At the DFT (LDA) level, hexagonal KZnP (11-20) (P-6m2, hexagonal) (d_slab = 12.1 Å) shows a calculated smallest valence-to-conduction band gap at the same k-point of 1.046 eV. According to r²SCAN+rVV10, trigonal GaB3N3P (11-20) (P3m1, trigonal) (d_slab = 7.2 Å) has an ionization energy of 4.79 eV. According to DFT-HSE06, neutral N at an interstitial site in tetragonal RhPtNiAl3 (P4mm, tetragonal) (supercell size: 24 atoms) has a density of states within about 0.4 eV of the Fermi energy of 0.247 states/eV per atom. At the DFT-r2SCAN level, NdCu2In (Fm-3m) shows an average volume per atom of 19.3 A^3/atom. Experiment gives it a volume of 19.19 Å³/atom (diffraction).